Task: estimate the DFT (PBEsol) result for La₂PtRh₃ (R-3m).
Answer: heat of formation -0.79 eV atom⁻¹

Q: What does DFT (r2SCAN) give for Cd2SnSiP4 (I-4)?
A: The heat of formation is -0.23 eV atom⁻¹.

Task: estimate the PET-MAD-S 1.6+D3(BJ) (machine-learned potential) result for CsK2InCl6 (R3).
Answer: heat of formation -1.99 eV atom⁻¹

Task: estimate the DFT (r2SCAN) result for Ca4Ag3AuSb4 (Imm2).
Answer: heat of formation -0.82 eV atom⁻¹

Task: estimate the r²SCAN+rVV10 result for delafossite palladium cobaltate.
Answer: heat of formation -1.12 eV atom⁻¹

Q: What does DFT (PBEsol) give for HfZr2VN4 (I4/mmm) (remark: not the ground state)?
A: The heat of formation is -1.66 eV atom⁻¹.

Q: What does hybrid DFT (HSE06) give for LaMgPtGe2 (I-4m2)?
A: The heat of formation is -0.93 eV atom⁻¹.

Task: estimate the r²SCAN+rVV10+SOC result for Hg2GeSiAs4 (I-4).
Answer: heat of formation -0.04 eV atom⁻¹

Task: estimate the MACE-MPA-0 (machine-learned potential) result for Co₈GeSn (C2/m).
Answer: heat of formation 0.17 eV atom⁻¹

Task: estimate the PET-OMat-S (machine-learned potential) result for HfPt₆Si₄ (P-6m2).
Answer: heat of formation -0.75 eV atom⁻¹

Q: What does DFT (PBEsol) give for Ga₂N₂NbZr₃ (P3m1)?
A: The heat of formation is -1.16 eV atom⁻¹.

Q: What does SevenNet-l3i5 (machine-learned potential) give for GeNZr₂ (P6₃/mmc)?
A: The heat of formation is -1.28 eV atom⁻¹.

Q: What does DFT (r2SCAN) give for Se₂SnZn (Cm)?
A: The heat of formation is -0.53 eV atom⁻¹.

Q: What does DFT (PBEsol) give for Cu₃Ge (P6₃/mmc)?
A: The heat of formation is -0.03 eV atom⁻¹.

Task: estimate the hybrid DFT (HSE06) result for Ga₂GdIr₆Y₃ (R3m).
Answer: heat of formation -0.93 eV atom⁻¹

Q: What does rMS-RPBEl give for AgTeTl (Pnma) (remark: doubtful: it includes the strain energy of another functional's geometry)?
A: The heat of formation is -0.20 eV atom⁻¹.
In experiments on it, the formation enthalpy is -63.59 kJ/mol (298 K, EMF).

Task: estimate the DFT (r2SCAN) result for HgMg₂S₄Zn (I-42m).
Answer: heat of formation -1.13 eV atom⁻¹

Q: What does DFT (r2SCAN) give for Co₄Ni (I4/m)?
A: The heat of formation is -0.01 eV atom⁻¹.

Q: What does DFT (PBEsol) give for CsBiS2 (R3m)?
A: The heat of formation is -0.80 eV atom⁻¹.

Q: What does PET-OMAD-S (machine-learned potential) give for Si₅Sn (P3m1)?
A: The heat of formation is 0.10 eV atom⁻¹.

Q: What does hybrid DFT (HSE06) give for Cu₂Na (Fd-3m)?
A: The heat of formation is 0.10 eV atom⁻¹.

Q: What does vdW-DF-cx give for AlCu₂Ti₃ (P4/mmm) (remark: doubtful: it includes the strain energy of another functional's geometry)?
A: The heat of formation is -0.17 eV atom⁻¹.

Q: What does MS-PBEl give for monoclinic BaBiO3 (C2/m)?
A: The heat of formation is -1.76 eV atom⁻¹.

Q: What does DFT (r2SCAN) give for BrCl₂HLi₄ (P2/m)?
A: The heat of formation is -1.52 eV atom⁻¹.